{"compound": "Ti2Na2RbCsO6", "space_group": "Amm2, no. 38", "system": "uniaxial strain ∥ [100]: +1.2%", "method": "PBEsol", "calculated direct band gap [eV]": 3.638}
{"compound": "K3RbMg4Bi4", "space_group": "I4mm", "method": "PBEsol", "electron effective mass [m₀]": 0.06}
{"compound": "Zn3Hg2S3Te2", "space_group": "R3m, no. 160", "method": "PBEsol", "shear modulus (VRH average) [GPa]": 19.69, "Young's modulus (Voigt–Reuss–Hill average) [GPa]": 52.86, "single-crystal elastic constant C11 [GPa]": 79.69, "single-crystal elastic constant C12 [GPa]": 43.25, "single-crystal elastic constant C13 [GPa]": 37.84, "single-crystal elastic constant C33 [GPa]": 108.1}
{"compound": "MgY2S3", "space_group": "P-3m1", "method": "SCAN", "remark": "doubtful: it includes the strain energy of another functional's geometry", "ΔH_f [eV per atom]": -2.09}
{"compound": "Zn2CuMg", "space_group": "P4/mmm, no. 123", "method": "r2SCAN", "mean density of states in a window of roughly ±0.2 eV centred on E_F [states/eV per atom]": 0.210, "mean magnitude of the group velocity on the Fermi surface [10⁵ m/s]": 12.33, "isotropically averaged Drude plasma energy [eV]": 8.022, "Drude plasma frequency for light polarized in the basal plane [eV]": 7.983, "free-carrier plasma energy in the c direction [eV]": 8.098, "ρ_0λ averaged over transport directions [10⁻¹⁶ Ω m²]": 10.12}
{"compound": "cubic perovskite HgCsF3", "system": "-3.6% biaxial (111) strain at constant perpendicular cell length", "method": "LDA (VWN)", "remark": "doubtful", "reciprocal of the direction-averaged inverse hole effective mass [m₀]": 0.755}
{"compound": "chalcopyrite MgSiAs2", "system": "external pressure of 1 GPa", "method": "PBEsol", "remark": "doubtful", "mean electronic dielectric constant ε_∞": 10.21, "directionally averaged long-wavelength refractive index": 3.195}
{"compound": "CoCrLa2O6", "space_group": "R-3, no. 148", "method": "PBEsol+DMFT", "maximum dynamically screened moment of a d shell in the paramagnetic state [μ_B]": 3.725, "largest instantaneous d-shell magnetic moment [μ_B]": 3.761}
{"compound": "Rb2NaTeF", "space_group": "P4/mmm, no. 123", "method": "PBEsol", "bulk elastic modulus [GPa]": 23}
{"compound": "Hf3TaNi2", "space_group": "Fmm2", "method": "PBEsol", "bulk elastic modulus [GPa]": 163}
{"compound": "V2Zn3O8", "space_group": "P-1, no. 2", "system": "external pressure of 5 GPa", "measured": "V2Zn3O8 (Cmce) at ambient pressure: band gap = 2.96 eV (powder, UV-vis absorption edge with integrating sphere)", "method": "GLLB-SC", "calculated bandgap energy [eV]": 3.85}
{"compound": "Ga2Ge2TeS", "space_group": "P2/m, no. 10", "method": "HSE06", "remark": "doubtful: the result may owe much to the strain of another method's geometry", "calculated bandgap energy [eV]": 0.64}